Crystal & Space group & Case & lab value & Functional & Remark & Calculated band gap [eV] \\
\hline
intermetallic Y$_2$Au$_2$Ga & Cmmm & - & - & WC & - & 0.00 \\
bct Si & I4/mmm & +1.5% uniaxial strain along [001], other dimensions held & unstrained Si (Fd-3m): band gap 1.1 eV (bulk) & DFT (PBEsol) & doubtful: the gap is so narrow that the bands may be crossed or inverted & 0.11 \\
weberite-type La3TaO7 & Cmcm & -1% uniaxial strain along [100] & unstrained La3TaO7 (orthorhombic weberite, Cmcm): band gap 4.6 eV & HSE06 hybrid DFT & - & 5.03 \\
BaScAgSe$_3$ (barium scandium silver selenide) & Cmcm & on the lattice of BaYAgSe3 & - & r²SCAN+D3(BJ) & - & 1.32 \\
Rb4AlGa3Si2Ge2 & Imm2 & - & - & optB88-vdW & doubtful: the gap is so narrow that the bands may be crossed or inverted & 0.06 \\
SrCaBi$_2$O$_6$ (strontium calcium bismuth oxide) & R3 & -0.75% biaxial strain in the (10-10) plane & - & r²SCAN+D3(BJ)-ATM & - & 2.48 \\
WMo2Se2Te4 & P3m1 & -1% biaxial strain in the (0001) plane & - & HSE06 hybrid DFT & - & 1.00 \\
In3Al2AsSb4 & R3m & at 1 GPa & - & HSE06 hybrid DFT & - & 0.36 \\
F1 La1 Te1 & P4/nmm & - & - & r²SCAN0 & - & 2.29 \\
As1 Ca2 Cu2 P1 & P-6m2 & -0.8% uniaxial strain along [1-100] & - & HSE06 hybrid DFT & doubtful & 0.54 \\
Na$_2$ThCl$_6$ (sodium thorium chloride) & P-31m & - & - & DD-RSH-CAM & - & 8.48 \\
CuPt-type InAlP$_2$ & - & - & In0.5Al0.5P (zincblende random alloy, F-43m): smallest direct gap 2.6 eV (film, low-temperature optical absorption) & RS-DDH & - & 1.97 \\